Calculations on L12 Fe3Pt ((111)-plane biaxial strain: +1%) with EAM (force field) yield a V/N of 12 Å^3/atom. In experiments on unstrained Fe3Pt (Pm-3m), the volume is 14.49 Å³/atom (diffraction).

Calculations on Ta4Ru2NiAl9 (P4mm, no. 99) with HSE06 yield a computed VBM–CBM gap of 0.0 eV.

With LAK, we obtain for double perovskite Pb2FeMoO6 (remark: doubtful) an average DOS within approximately ±0.2 eV of the Fermi level of 0.198 states/eV per atom, a spin polarisation of the electronic states near the Fermi level of -100 % and a maximum site-projected spin moment of 4.004 Bohr magnetons.

Calculations on YFe2NiGa4 (R-3m, no. 166) with r²SCAN yield a B0 of 104 GPa.

With HSEsol, we obtain for AlB2-type chromium diboride (P6/mmm, no. 191) ((0001)-plane biaxial strain: +2%) (remark: doubtful) a total energy per atom referenced to zero strain of 14.17 meV/atom and a mean in-plane stress (negative in compression) of 13.82 GPa.

Calculations on HfSeBr2 (R3m) with LDA (remark: doubtful: it relaxed to a cell whose proportions differ from the given one's by over 8%) yield a lowest zone-center optical phonon frequency (negative if imaginary) of 90.97 cm-1.

With GGA-PBEsol, we obtain for Al2Zr2TeSe (P4mm, no. 99) a V/N of 21 Å^3/atom.

Calculations on Sn3Ge2Si7 (P3m1, no. 156) ((11-20)-plane biaxial strain: -2%) with HSE06 yield a computed min. direct gap of 0.604 eV.

Calculations on Sc3InN4 (C2/c) with GGA-PBEsol yield a computed VBM–CBM gap of 1.0 eV.

With r²SCAN, we obtain for MgHg3Se2Te2 (Cmm2) (on the lattice of MgCd3Se2Te2) a median of the optical transition energies of 3.153 eV.

With HSE06, we obtain for Al3PAsSb (P3m1, no. 156) a computed VBM–CBM gap of 1.0 eV.

With MS0, we obtain for MnCo2Zn3 (Cmmm, no. 65) ((001)-plane biaxial strain: +1%) a net magnetization of 1.1 μB per atom.

With HSE06, we obtain for cadmium aluminate (P2_1/m, no. 11) ((001)-plane biaxial strain: +2%) a computed min. direct gap of 4.319 eV.

With GGA-PBEsol, we obtain for NbRh2Zn (Fm-3m, no. 225) a V/N of 14 Å^3/atom.

Calculations on InAlWO6 (P-31c, no. 163) ((11-20)-plane biaxial strain: -2.4%) with r²SCAN yield a cell length a of 4.926 angstrom, a length of lattice vector c of 8.973 angstrom, a crystallographic density Dx of 7.275 g/cc, a mean nearest-neighbour distance of 1.914 angstrom, a shortest O–X distance (X in the first shell) of 1.868 angstrom and a largest O–ligand distance in the first coordination shell of 1.929 angstrom.

With mBEEF, we obtain for TaMoCo (P3m1, no. 156) an average DOS within approximately ±0.2 eV of the Fermi level of 0.817 states/eV per atom, an average electron speed at the Fermi level of 3.596 10⁵ m/s, a spin polarisation of the electronic states near the Fermi level of -15.15 % and a maximum site-projected spin moment of 1.657 Bohr magnetons.

With r²SCAN+D3(BJ), we obtain for C36H22Br3N10 (P-1, no. 2) (pressurized to 0.5 GPa) a net magnetization of 0.0 μB per atom.

Calculations on nitrogen (P6_3/mmc, no. 194) (pressurized to 1 GPa) with r²SCAN+D3(BJ) yield an onset energy of strong light absorption (abs. coeff. 10/μm) of 7.943 eV, a reflectance at 589 nm of 3.514 %, a n at 589 nm of 1.461, a k at 589 nm of 0.000, a n at 193 nm of 1.617 and a k at 193 nm of 0.000. Experimentally, N2 (solid) at ambient pressure has a refractive index of 1.22 (at 488 nm, 60 K).

With LDA, we obtain for Fe3Ge (Pm-3m, no. 221) ((001)-plane biaxial strain: +3%) a computed VBM–CBM gap of 0.0 eV.

Calculations on RhSn2 (Fm-3m, no. 225) with v2-sregTM yield an average DOS within approximately ±0.2 eV of the Fermi level of 0.389 states/eV per atom and an average electron speed at the Fermi level of 8.260 10⁵ m/s.

With MACE-MPA-0 (machine-learned potential), we obtain for Mn3Au4In (I4/mmm) (remark: not the ground state) an elastic stiffness coefficient c44 of 44.93 GPa, a Poisson's ratio (Voigt–Reuss–Hill average) of 0.398, a polycrystalline longitudinal sound velocity of 3.238 km s⁻¹, an isotropic aggregate VS of 1.335 km s⁻¹ and an elastic-constant Debye temperature TD of 173.1 K.

Calculations on In2GaTe2S (P4mm, no. 99) (pressurized to 2 GPa) with r²SCAN+D3(BJ) yield an average DOS within approximately ±0.2 eV of the Fermi level of 0.363 states/eV per atom.

Calculations on GdNdO2 (R-3m, no. 166) with PBEsol+SOC yield a net magnetization of 2.6 μB per atom.

Calculations on CdHgSeTe (P3m1, no. 156) with PBEsol+D3(BJ) (remark: doubtful: it includes the strain energy of another functional's geometry) yield a ΔEf of -0.2 eV atom⁻¹.